Calculations on CaO2 [Pa-3] with LDA yield an ε_s of 10.4.
Calculations on Li2HfBr6 [R-3] with PBEsol yield an ε_s of 8.1.
With r2SCAN, we obtain for beta′-MoO3 [P21/c] (+4.5% shear strain between [010] and [001]) (remark: doubtful: the cell may not be fully relaxed) an ε_s of 86.8. Measurements on unstrained MoO3 (phase not stated) find a static permittivity of 12 (77 K, at 10 kHz).
With r2SCAN, we obtain for pyrite-type GeN2 [Pa-3] (10 GPa) an ε_s of 13.7.
With r2SCAN, we obtain for Ca6S5Se [C2/m] (-2% uniaxial strain along [100]) an ε_s of 10.8.
Calculations on Ba3As6N8O6 [P-3] with PBEsol yield an ε_s of 16.1.
With r2SCAN, we obtain for Rb3CdH5 [I4/mcm] ((001) plane strained biaxially by +0.8%) an ε_s of 8.4.
Calculations on BaAu2O2 [I41/amd] with PBEsol yield an ε_s of 21.4.
Calculations on zinc-blende AlAs [F-43m] (+3% uniaxial strain along [110]) with PBEsol yield an ε_s of 11.8. Experimentally, unstrained AlAs (F-43m) has a static permittivity of 10.06 (300 K, derived from the measured refractive index).
Calculations on chalcopyrite AgAlS2 [I-42d] with r2SCAN yield an ε_s of 7.6.
Calculations on BeCd2S2Se [Imm2] with r2SCAN yield an ε_s of 9.5.
Calculations on KAgF6 [R-3m] (6 GPa) with r²SCAN+D4 yield an ε_s of 4.7.
Calculations on CsKAuP [P21/m] with r2SCAN (remark: doubtful) yield an ε_s of 12.6.
Calculations on Bi2VSbO8 [I-4] (20 GPa) with r2SCAN yield an ε_s of 47.6.
With PBEsol, we obtain for InAlP2 [R3m] (+3% biaxial strain in the (11-20) plane) (remark: doubtful) an ε_s of 12.7.
Calculations on KHf2N3 [P-3m1] with PBEsol yield an ε_s of 31.3.